Simulation summary

Co4AgSn5 [P4/mmm] by PET-OMat-S (machine-learned potential) => volume 17.2 Å³/atom
TaNb2VN4 [Pmm2], +3% biaxial strain in the (001) plane by r2SCAN => volume 10.8 Å³/atom
Mn4NiCu5 [P3m1] by PBEsol (remark: not the ground state; doubtful) => volume 10.9 Å³/atom
CsPbI3 [Cmcm] by r2SCAN => volume 47.0 Å³/atom; vs lab value: CsPbI3 (Pnma): volume 47.46 Å³/atom (295 K, diffraction)